First-principles data

Crystal, Space group, Theory, Volume [Å³ per atom], lab value
orthorhombic BaCoO3 (barium cobaltite), #63, r2SCAN+U, 15.1, BaCoO3 (P-6m2): volume = 13.11 Å³/atom (diffraction)
CaNi4Cu, F-43m, r2SCAN meta-GGA, 13.2, -
triclinic C10H13BiCl2O2, #2, r2SCAN+rVV10, 10.8, -
tetragonal Zn2In2Ga, #127, r2SCAN meta-GGA, 20.2, -
triclinic C28H28N4O2S2, #2, r2SCAN+rVV10, 9.6, -
Ca2PdGe3, Fmmm, r2SCAN meta-GGA, 22.0, Ca2PdGe3 (P6/mmm): volume = 21.82 Å³/atom (diffraction)
monoclinic ZnSeO3 (zinc selenite), #12, r2SCAN+rVV10, 13.6, ZnSeO3 (Pbca): volume = 13.40 Å³/atom (diffraction)
cubic Sr3GeN, #221, r2SCAN+rVV10, 27.0, -
trigonal LaMg5Sb4, #164, r2SCAN+rVV10, 27.4, -
tetragonal HfCr2Pt9, #123, r2SCAN meta-GGA, 15.3, -
trigonal K3Cu2ZnF9, #164, r2SCAN meta-GGA, 13.0, -
tetragonal BaMn2CmO6, #123, r2SCAN+U, 11.8, -